First-principles data

DFT-PBE predicts that a (100)-oriented TiZrGeSi3 surface (space group No. 5) (t_film = 6.5 Å) has a density of states within about 0.2 eV of the Fermi energy of 0.566 states/eV per atom. PBE+D3(BJ) gives P substituting for Ge (next to 1 Ge and 3 Sn) in SnGe3 (space group P3m1) (1 in 27) a density of states within about 0.4 eV of the Fermi energy of 0.147 states/eV per atom. When GaSe (P-6m2) is measured, the ionisation energy is 5.4 eV (ultraviolet photoemission in ultrahigh vacuum). HSE06@PBE predicts that a nanosheet of epsilon-GaSe (layer count 4) has an ionization energy of 5.54 eV. SevenNet-l3i5 (machine-learned potential) gives a (001)-oriented rock-salt YN surface (space group No. 225) (t_film = 7.4 Å) a surface energy γ of 0.95 J/m². DFT (LDA) predicts that a nanosheet of B4N3P (space group No. 166) (1-layer-thick film) (remark: doubtful) has an electron affinity χ of 3.14 eV. DFT-PBE gives the (11-20) surface of LiCrPBr (space group P3m1) (7.0 Å film) an ionization energy of 4.60 eV. Experiment gives undoped SiSe2 (phase not stated) a band gap of 2.4 eV. PBE+D3(BJ) gives a neutral Se vacancy in SiSe2 (space group Ibam) (36-atom cell) a computed largest energy gap near the Fermi level of 1.450 eV and a computed ε(lowest unoccupied) − ε(highest occupied) of 1.450 eV. DFT (r2SCAN) gives a Sn_In center in InAl3Ni4 (space group No. 229) (on 1 of 4 sublattice sites) a density of states within about 0.4 eV of the Fermi energy of 0.436 states/eV per atom.